Calculated properties

formula; symmetry; expt.; theory; result
IrTaSi; F-43m, No. 216; -; r2SCAN; "crystal density 12.86 g/cm^3; energy relative to the most stable decomposition products 45 meV/atom; cohesive energy E_c 7.42 eV/atom"
PaCa2Si6; P-3m1, No. 164; -; linear response in PBEsol; electron-phonon coupling strength 0.33
CrLa2O6; C2/c, No. 15; band gap 2.39 eV (powder, diffuse reflectance absorption edge); HSE06; computed lowest direct bandgap 3.31 eV
MnPt3Si; P4/nmm; -; PBE; "crystal density 14.47 g/cm^3; energy relative to the most stable decomposition products 15 meV/atom; cohesive energy E_c 5.62 eV/atom; D(E_F) 0.31 per eV per atom"